Within hybrid DFT (HSE06), CdLa2Si [Pmmm] (remark: without LO-TO splitting) is found to have a highest Γ-point phonon frequency of 245 1/cm. In3AlNAs3 [Pmm2] (at 2 GPa) was studied in PET-OMat-S (machine-learned potential) (remark: without LO-TO splitting), where its highest Γ-point phonon frequency equals 411 1/cm. Within DFT (r2SCAN), Au3Se4V [P-43m] (ε_biax = +1.5% in the (110) plane) (remark: without LO-TO splitting) is found to have a highest Γ-point phonon frequency of 286 1/cm. CuLiNaPS4 [I-4] (ε_biax = -1.6% in the (001) plane) was studied in DFT (r2SCAN) (remark: without LO-TO splitting), where its highest Γ-point phonon frequency equals 523 1/cm. Within DFT (r2SCAN), NbPd4 [I4/m] (ε_biax = -1% in the (001) plane) (remark: without LO-TO splitting) is found to have a highest Γ-point phonon frequency of 201 1/cm. Sr3AsP [Pmmn] was studied in DFT (PBEsol) (remark: without LO-TO splitting), where its highest Γ-point phonon frequency equals 224 1/cm. orthorhombic copper germanate (ε_biax = -1% in the (001) plane) was studied in r2SCAN+D3(BJ) (remark: not the ground state; without LO-TO splitting), where its highest Γ-point phonon frequency equals 865 1/cm. When unstrained CuGeO3 (orthorhombic, Pmma) is measured, the highest zone-centre phonon is 880 cm⁻¹ (powder, 300 K, FT-Raman spectroscopy). Within PET-OMat-S (machine-learned potential), Ti2HfN3 [Immm] (remark: without LO-TO splitting) is found to have a highest Γ-point phonon frequency of 569 1/cm. SrAl2Te4 [I422] was studied in DFT (r2SCAN) (remark: without LO-TO splitting), where its highest Γ-point phonon frequency equals 352 1/cm. AuPd3 [I4/mmm] was studied in DFT (PBEsol) (remark: without LO-TO splitting), where its highest Γ-point phonon frequency equals 211 1/cm. Ag2Pb2S3 [C2/m] (on the lattice of Na2Pb2S3) was studied in DFT (r2SCAN) (remark: without LO-TO splitting), where its highest Γ-point phonon frequency equals 237 1/cm. GeSbTe3 [R3m] (-1.6% uniaxial strain along [1-100]) was studied in rVV10 (remark: without LO-TO splitting), where its highest Γ-point phonon frequency equals 172 1/cm. Within PET-OMat-S (machine-learned potential), ordered AlP0.2As0.4Sb0.4 [Imm2] (remark: without LO-TO splitting) is found to have a highest Γ-point phonon frequency of 395 1/cm. Li2S3ScSeY [Pm] was studied in DFT (PBEsol) (remark: without LO-TO splitting), where its highest Γ-point phonon frequency equals 332 1/cm. Mo3S5Te3Zr [P3m1] was studied in rVV10 (remark: without LO-TO splitting), where its highest Γ-point phonon frequency equals 406 1/cm. Within optB88-vdW, CaF2 [Pnma] (remark: without LO-TO splitting) is found to have a highest Γ-point phonon frequency of 416 1/cm. Experimentally, CaF2 (fluorite, Fm-3m) has a highest zone-centre phonon of 320 cm⁻¹ (Raman spectroscopy).